## ordered Sn0.4Ge0.6 [#8], Bi_{Sn} center (site 1 of 4), 1 in every 12 substituted
r2SCAN meta-GGA results
density of states within about 0.4 eV of the Fermi level: 0.150 states/eV per atom

## niobium metal, Al_{Nb} center, 1 in every 32 substituted
DFT-LDA results
density of states within about 0.4 eV of the Fermi level: 1.327 states/eV per atom

## Sc6As2Te3Se [C2/m]
r2SCAN meta-GGA results
density of states within about 0.4 eV of the Fermi level: 0.503 states/eV per atom

## La12Y3Sc [#123], neutral V_{Y} center (site 2 of 2), cell size N_atoms = 32
DFT (PBEsol) results
density of states within about 0.4 eV of the Fermi level: 1.500 states/eV per atom

## V7Ru [Im-3m]
r2SCAN meta-GGA results
density of states within about 0.4 eV of the Fermi level: 1.265 states/eV per atom

## MgYAlGe2 [P3m1], As substituting for Ge (next to 1 Al, 3 Mg and 3 Y), 1 in 12
r2SCAN meta-GGA results
remark: doubtful
density of states within about 0.4 eV of the Fermi level: 0.153 states/eV per atom

## ordered Ta0.5Nb0.5W1.75Mo0.25 [#156], neutral V_{W} center (next to 4 Ta and 4 W), cell size N_atoms = 36
HSE06 hybrid DFT results
density of states within about 0.4 eV of the Fermi level: 0.463 states/eV per atom

## Nb3Mn7FeIn [P3m1], Sc substituting for Nb (next to 3 In, 12 Mn and 1 Nb), 1 in 9
vdW-DF-C09 results
density of states within about 0.4 eV of the Fermi level: 1.230 states/eV per atom

## SrZn5 [#191], Zr_{Sr} center, 1 in every 6 substituted
SOGGA results
density of states within about 0.4 eV of the Fermi level: 0.384 states/eV per atom

## Hf4Zr3C7 [Cm], B substituting for C (site 4 of 7), 1 in 21
HSE06 hybrid DFT results
density of states within about 0.4 eV of the Fermi level: 0.127 states/eV per atom

## Nb3Mo3CoCu [#146], Ru_{Cu} center, 1 in every 4 substituted
SOGGA results
density of states within about 0.4 eV of the Fermi level: 1.092 states/eV per atom
spin polarisation near the Fermi level: 1.70 %
net spin moment of the cell: 4.513 μB
largest spin moment on one atom: 0.828 μB

## TaCu3Zn2 [#123], neutral Zn_{Cu} center (13-fold site), cell size N_atoms = 24
HSE06 hybrid DFT results
density of states within about 0.4 eV of the Fermi level: 0.301 states/eV per atom

## V5S8 [C2/m]
DFT (PBEsol) results
density of states within about 0.4 eV of the Fermi level: 0.662 states/eV per atom
spin polarisation near the Fermi level: 18.52 %
largest spin moment on one atom: 1.364 μB
expt.: ordered moment = 1.5 μB (for V, neutron diffraction)

## Sc4As3Te [#194]
HSE06 hybrid DFT results
density of states within about 0.4 eV of the Fermi level: 0.249 states/eV per atom
shear modulus (Hill average): 57.60 GPa
Young's modulus (Hill average): 141.5 GPa
elastic constant C11: 157.1 GPa
elastic constant C12: 48.89 GPa
elastic constant C13: 56.62 GPa

## TiV2 [#227]
DFT (PBEsol) results
density of states within about 0.4 eV of the Fermi level: 2.152 states/eV per atom

## η-Ti4Ni2O
HSE12s results
density of states within about 0.4 eV of the Fermi level: 0.361 states/eV per atom
spin polarisation near the Fermi level: 11.03 %
largest spin moment on one atom: 0.774 μB